compound, symmetry, system, functional, mean atomic volume [Å^3/atom], experiment
breithauptite (nickel monoantimonide), -, under an applied pressure of 20 GPa, WC, 15.1, NiSb (P63/mmc) at ambient pressure: volume = 17.22 Å³/atom (diffraction)
aluminum orthophosphate (AlPO4), I-4, under an applied pressure of 4 GPa, PBEsol, 13.2, AlPO4 (P3121) at ambient pressure: volume = 12.86 Å³/atom (diffraction)
TiNbTaAl5, P4/mmm, -, PET-MAD-S 1.6 (machine-learned potential), 16.4, -
In2AlPSb2, I-4m2, -, PET-OMat-S (machine-learned potential), 30.9, -
niobium(IV) carbide (NbC), Cmcm, -, PET-OMat-S (machine-learned potential), 12.5, NbC (Fm-3m): volume = 11.16 Å³/atom (diffraction)
InBN2, P-4m2, (001) in-plane biaxial strain of -0.5%, PBEsol, 9.8, -
ScAlAs2, P3m1, -, LDA, 24.7, -
InGa2P3, I-4m2, -, PBEsol, 21.8, -
AuZnAs, F-43m, -, AM05, 19.0, -
ferroelectric lithium metatantalate, -, -, PET-OMAD-S (machine-learned potential), 10.5, volume = 10.56 Å³/atom (diffraction)
zinc blende mercuric sulfide, -, -, PBEsol, 25.5, volume = 25.05 Å³/atom (diffraction)
Li2CAs2, I4/mmm, -, LDA, 25.4, -